r²SCAN run on BaIr2In5 (No. 71) finished: cell length a = 4.423 Å, unit-cell edge length b = 7.848 Å, lattice parameter c = 11.25 Å, mass per unit volume = 9.317 g/cm^3, mean distance to the closest neighbouring atom = 2.773 Å
r²SCAN run on NbVN2 (Pmm2) finished: cell length a = 2.769 Å, unit-cell edge length b = 2.860 Å, lattice parameter c = 4.922 Å, mass per unit volume = 7.321 g/cm^3, mean distance to the closest neighbouring atom = 2.132 Å, minimum distance from N to its nearest neighbors = 2.108 Å
r²SCAN run on Lu3ScGe4 (Cm), -1% biaxial strain in the (010) plane finished: cell length a = 8.156 Å, unit-cell edge length b = 7.734 Å, lattice parameter c = 5.517 Å, mass per unit volume = 8.836 g/cm^3, mean distance to the closest neighbouring atom = 2.727 Å, minimum distance from Ge to its nearest neighbors = 2.638 Å
GGA-PBEsol run on MgZrPdZn (F-43m) finished: cell length a = 6.473 Å, mass per unit volume = 7.035 g/cm^3, mean distance to the closest neighbouring atom = 2.803 Å
r²SCAN+rVV10 run on B3N2As (No. 155) finished: cell length a = 4.415 Å, lattice parameter c = 28.29 Å, mass per unit volume = 2.824 g/cm^3, mean distance to the closest neighbouring atom = 1.547 Å, minimum distance from N to its nearest neighbors = 1.428 Å, longest N–neighbour distance in the first coordination sphere = 1.472 Å
r²SCAN+D3(BJ) run on C2H6Br5SeTa (No. 36), at a pressure of 4 GPa finished: cell length a = 8.044 Å, unit-cell edge length b = 11.41 Å, lattice parameter c = 10.72 Å, mass per unit volume = 4.654 g/cm^3, mean distance to the closest neighbouring atom = 1.685 Å, minimum distance from C to its nearest neighbors = 1.083 Å
r²SCAN run on Na3Sc3Ga2N6 (No. 174), -0.8% biaxial strain parallel to (0001) finished: cell length a = 6.848 Å, lattice parameter c = 4.541 Å, mass per unit volume = 3.848 g/cm^3, mean distance to the closest neighbouring atom = 2.017 Å, minimum distance from Ga to its nearest neighbors = 1.861 Å, longest Ga–neighbour distance in the first coordination sphere = 1.901 Å
GGA-PBEsol run on Pd6AuIn2 (C2/m) finished: cell length a = 7.528 Å, unit-cell edge length b = 4.626 Å, lattice parameter c = 8.249 Å, mass per unit volume = 12.37 g/cm^3, mean distance to the closest neighbouring atom = 2.706 Å, ∠(a, c) of the conventional cell = 95.54 deg
r²SCAN+D3(BJ) run on alpha-tetrathiafulvalene (C6H4S4), at a pressure of 2 GPa finished: cell length a = 7.073 Å, unit-cell edge length b = 3.703 Å, lattice parameter c = 13.23 Å, mass per unit volume = 1.994 g/cm^3, mean distance to the closest neighbouring atom = 1.304 Å, minimum distance from C to its nearest neighbors = 1.078 Å; vs measured: C6H4S4 (P21/c): a = 7.364, b = 4.023, c = 13.922 Å (295 K, X-ray diffraction, on the paper's own axes)
HSE06 run on ZnSe (R3m) finished: cell length a = 4.026 Å, lattice parameter c = 39.54 Å, mass per unit volume = 5.182 g/cm^3, mean distance to the closest neighbouring atom = 2.466 Å, minimum distance from Zn to its nearest neighbors = 2.465 Å, longest Zn–neighbour distance in the first coordination sphere = 2.474 Å; vs measured: ZnSe (F-43m): density 5.26 g/cm³ (theoretical density)
HSE06 run on Sn3GeO8 (C222) finished: cell length a = 5.534 Å, unit-cell edge length b = 9.915 Å, lattice parameter c = 5.547 Å, mass per unit volume = 6.074 g/cm^3, mean distance to the closest neighbouring atom = 1.961 Å
GGA-PBEsol run on LaCoIr4 (No. 65), at a pressure of 10 GPa finished: cell length a = 5.331 Å, unit-cell edge length b = 8.676 Å, lattice parameter c = 4.152 Å, mass per unit volume = 16.72 g/cm^3, mean distance to the closest neighbouring atom = 2.561 Å, average distance from the La site to its 18 nearest neighbors = 3.208 Å
HSE06 run on BaPb2Te3 (No. 164), -1% biaxial strain parallel to (0001) finished: cell length a = 4.681 Å, lattice parameter c = 11.72 Å, mass per unit volume = 6.974 g/cm^3, mean distance to the closest neighbouring atom = 3.308 Å, minimum distance from Pb to its nearest neighbors = 3.278 Å, longest Pb–neighbour distance in the first coordination sphere = 3.280 Å
HSE06 run on ordered In0.25Al0.75Sb0.25As0.75 (No. 156) finished: cell length a = 4.164 Å, lattice parameter c = 13.71 Å, mass per unit volume = 4.373 g/cm^3, mean distance to the closest neighbouring atom = 2.500 Å, minimum distance from In to its nearest neighbors = 2.595 Å, longest In–neighbour distance in the first coordination sphere = 2.812 Å
r²SCAN+D3(BJ) run on C9H5N (No. 2), at a pressure of 0.5 GPa finished: cell length a = 3.685 Å, unit-cell edge length b = 8.656 Å, lattice parameter c = 10.13 Å, mass per unit volume = 1.360 g/cm^3, mean distance to the closest neighbouring atom = 1.147 Å, minimum distance from N to its nearest neighbors = 1.336 Å
r²SCAN run on α-BaCu2Se2 finished: cell length a = 9.588 Å, unit-cell edge length b = 4.196 Å, lattice parameter c = 10.79 Å, mass per unit volume = 6.465 g/cm^3, mean distance to the closest neighbouring atom = 2.612 Å, minimum distance from Cu to its nearest neighbors = 2.449 Å; vs measured: a = 9.575, b = 4.202, c = 10.755 Å (295 K, powder XRD, on the paper's own axes)
GGA-PBEsol run on CsVN2 (No. 227) finished: cell length a = 8.288 Å, mass per unit volume = 4.944 g/cm^3, mean distance to the closest neighbouring atom = 2.205 Å
r²SCAN run on MgGeF6 (No. 163) finished: cell length a = 4.816 Å, lattice parameter c = 8.959 Å, mass per unit volume = 3.893 g/cm^3, mean distance to the closest neighbouring atom = 1.829 Å
HSE06 run on SrBi2HfO6 (R3) finished: cell length a = 6.005 Å, lattice parameter c = 15.21 Å, mass per unit volume = 8.180 g/cm^3, mean distance to the closest neighbouring atom = 2.157 Å
r²SCAN run on FeZn2Al6 (No. 189) finished: cell length a = 7.090 Å, lattice parameter c = 3.007 Å, mass per unit volume = 4.421 g/cm^3, mean distance to the closest neighbouring atom = 2.520 Å, minimum distance from Fe to its nearest neighbors = 2.424 Å, longest Fe–neighbour distance in the first coordination sphere = 2.577 Å
GGA-PBEsol run on CaScMg4Cu4 (No. 2) finished: cell length a = 5.308 Å, unit-cell edge length b = 6.493 Å, lattice parameter c = 6.496 Å, mass per unit volume = 3.718 g/cm^3, mean distance to the closest neighbouring atom = 2.577 Å
r²SCAN run on In3BP4 (No. 38) finished: cell length a = 3.942 Å, unit-cell edge length b = 7.879 Å, lattice parameter c = 11.28 Å, mass per unit volume = 4.544 g/cm^3, mean distance to the closest neighbouring atom = 2.272 Å
GGA-PBEsol run on Fe2Co2Ni (No. 160) finished: cell length a = 2.465 Å, lattice parameter c = 30.53 Å, mass per unit volume = 8.936 g/cm^3, mean distance to the closest neighbouring atom = 2.446 Å, minimum distance from Co to its nearest neighbors = 2.417 Å, longest Co–neighbour distance in the first coordination sphere = 2.497 Å
HSE06 run on AgPS (Pnma), at 0.5 GPa finished: cell length a = 11.98 Å, unit-cell edge length b = 3.523 Å, lattice parameter c = 5.898 Å, mass per unit volume = 4.559 g/cm^3, mean distance to the closest neighbouring atom = 2.183 Å, minimum distance from P to its nearest neighbors = 2.056 Å
GGA-PBEsol run on Fe2Co2Al3Si (P4/mmm), P4/mmm order with 17% unlike pairs finished: cell length a = 2.814 Å, lattice parameter c = 22.48 Å, mass per unit volume = 6.317 g/cm^3, mean distance to the closest neighbouring atom = 2.404 Å
GGA-PBEsol run on CrNi6Sb (No. 123), -0.8% uniaxial deformation along [110] finished: cell length a = 3.587 Å, lattice parameter c = 7.173 Å, mass per unit volume = 9.463 g/cm^3, mean distance to the closest neighbouring atom = 2.476 Å, minimum distance from Sb to its nearest neighbors = 2.525 Å, longest Sb–neighbour distance in the first coordination sphere = 2.616 Å
GGA-PBEsol run on RuCoNi2Si8 (R-3m), -3% uniaxial strain along [1-100] finished: cell length a = 3.737 Å, lattice parameter c = 38.23 Å, mass per unit volume = 5.295 g/cm^3, mean distance to the closest neighbouring atom = 2.308 Å, minimum distance from Ni to its nearest neighbors = 2.306 Å, longest Ni–neighbour distance in the first coordination sphere = 2.348 Å
r²SCAN run on NiAs-type NiS finished: cell length a = 3.413 Å, lattice parameter c = 5.212 Å, mass per unit volume = 5.733 g/cm^3, mean distance to the closest neighbouring atom = 2.362 Å, minimum distance from Ni to its nearest neighbors = 2.362 Å, longest Ni–neighbour distance in the first coordination sphere = 2.606 Å; vs measured: a = 3.439, c = 5.348 Å (NiAs type, form stable above 485 C), density 5.5 g/cm³ (NiAs type)
r²SCAN run on V2Pt3Zn (No. 123), -0.8% biaxial strain parallel to (110) finished: cell length a = 2.731 Å, lattice parameter c = 11.27 Å, mass per unit volume = 14.87 g/cm^3, mean distance to the closest neighbouring atom = 2.666 Å, minimum distance from Zn to its nearest neighbors = 2.692 Å, longest Zn–neighbour distance in the first coordination sphere = 2.731 Å
r²SCAN+D3(BJ) run on ordered Ga0.5Al0.5Sb (No. 186) finished: cell length a = 4.256 Å, lattice parameter c = 14.08 Å, mass per unit volume = 5.116 g/cm^3, mean distance to the closest neighbouring atom = 2.646 Å
HSE06+D3 run on Mo3S4Se2 (No. 8), at a pressure of 2 GPa finished: cell length a = 15.24 Å, unit-cell edge length b = 3.163 Å, lattice parameter c = 7.105 Å, mass per unit volume = 6.016 g/cm^3, mean distance to the closest neighbouring atom = 2.401 Å, minimum distance from Se to its nearest neighbors = 2.493 Å
r²SCAN run on Rb3RhO4 (No. 139) finished: cell length a = 6.547 Å, lattice parameter c = 7.322 Å, mass per unit volume = 4.479 g/cm^3, mean distance to the closest neighbouring atom = 2.252 Å, minimum distance from O to its nearest neighbors = 1.854 Å, longest O–neighbour distance in the first coordination sphere = 1.854 Å